{"formula": "Al₂AsB₂N₃", "sg": "Pmm2", "xc": "HSE06@PBE", "calculated direct band gap [eV]": 1.634}
{"formula": "MnO₄Ti", "sg": "Cmmm", "case": "+2.4% isotropic strain within the (100) plane", "xc": "LAK", "net magnetic moment μ [Bohr magnetons per atom]": 0.0}
{"formula": "Co₃Fe", "sg": "Cmmm", "case": "ε_[001] = +2.25%, uniaxial", "xc": "PBE", "net magnetic moment μ [Bohr magnetons per atom]": 1.8}
{"formula": "rock-salt CsF", "sg": "Fm3̄m", "case": "+3% isotropic strain within the (001) plane", "experiment": "CsF (Fm-3m): highest zone-centre phonon 127 cm⁻¹ (film, far-infrared transmission)", "xc": "PBEsol", "remark": "without LO-TO splitting", "highest Γ-point phonon frequency [cm-1]": 135}